SrGeOSe₂ (P2₁2₁2₁), (100)-oriented surface, 9.3 Å slab
functional: HSE06 hybrid DFT
average nearest-neighbor distance: 2.109 Å
extent of the slab's atomic coordinates along the surface normal: 9.295 Å
minimum nearest-neighbour distance: 1.710 Å

CuAl2O4 (Fd-3m), Cl substituting for O, 3.12% Cl
functional: r2SCAN meta-GGA
remark: doubtful: the run may have ended in a false, metastable or unconverged electronic or spin state
electronic DOS in a window of about ±0.4 eV centered on the Fermi energy: 0.256 states/eV per atom
near-EF spin polarization: -90.91 %
maximum site-projected spin moment: 0.674 Bohr magnetons

Pt₂Al₃ (P3̄m1)
functional: vdW-DF-cx
remark: doubtful: it includes the strain energy of another functional's geometry
formation energy per atom: -0.92 eV atom⁻¹
experiment: formation enthalpy -475 kJ/mol, or -0.9846 eV/atom (quoted from the de Boer and Pretorius compilations)

V10Co (C2/m), (001) surface, 11.1 Å film
functional: r²SCAN+rVV10
work function Φ: 4.05 eV

Si₂GeSn (Ama2)
functional: PET-OMAD-S (machine-learned potential)
Debye characteristic temperature from elastic data: 311.4 K

InSbO₂ (R3̄m)
functional: DFT (PBEsol)
volume per atom: 15.9 Å³ per atom

Ru₅Ir (P6̄2m), (101̄0)-oriented surface, 16.2 Å slab
functional: DFT-LDA
work function Φ: 4.75 eV

CdS (Pmmn)
functional: DFT-LDA
calculated direct gap Eg,dir: 0.931 eV
experiment: CdS (wurtzite, P63mc): band gap 2.53 eV (300 K)